Calculated properties

Within PBE+U, a (010)-oriented surface of monoclinic CoLiF$_{4}$ (No. 14) (film thickness 4.8 Å) (remark: not the ground state) is found to have a net magnetic moment μ of 0.67 μB/atom.

A (10-11)-oriented surface of trigonal Mg$_{2}$CaSb$_{2}$ (No. 164) (film thickness 14.2 Å) was studied in rSCAN, where its theoretical direct band gap equals 1.313 eV.

Within PBEsol, S$_{\mathrm{Se}}$ (q = 0) (site 1 of 3) in trigonal Mo$_{2}$SSe$_{3}$ (No. 156) (24 atoms per supercell) is found to have a theoretical max. energy gap near E$_{F}$ of 0.691 eV and a theoretical E$_{LUMO}$ − E$_{HOMO}$ of 0.691 eV.

V$_{\mathrm{Al}}$ (q = 0) in tetragonal Al$_{2}$Rh (No. 123) (24 atoms per supercell) was studied in r²SCAN, where its average outward relaxation of the first-neighbor shell around the defect equals -0.038 Å and its largest displacement of a host atom equals 0.119 Å.

indium antimonide-I was studied in PBEsol, where its a equals 6.498 Å, its theoretical density equals 5.727 g/cm^3, its average nearest-neighbor distance equals 2.814 Å and its mean In–neighbor distance (4 nearest neighbors) equals 2.814 Å. As measured, it has a = 6.479 Å (sphalerite, 298 K) and a density of 5.77 g/cm³ (300 K).

orthorhombic iron monoboride (FeB) (No. 63) was studied in PBE, where its electronic density of states near the Fermi level (within about 0.2 eV) equals 0.775 states/eV per atom, its average v$_{F}$ equals 2.822 10⁵ m/s, its spin polarization near the Fermi level equals -44.19 % and its maximum local spin moment equals 1.443 μB. Experiment gives FeB (Pnma) an ordered moment of 1.1 μB (for Fe, 4 K, magnetisation).

hexagonal VTaN$_{2}$ (No. 174) was studied in LAK, where its electronic density of states near the Fermi level (within about 0.4 eV) equals 0.188 states/eV per atom.

Within SevenNet-0 (machine-learned potential), a (010)-oriented surface of monoclinic NbLaBa$_{2}$O$_{6}$ (No. 12) (film thickness 12.3 Å) is found to have an E$_{surf}$ of 0.85 J/m².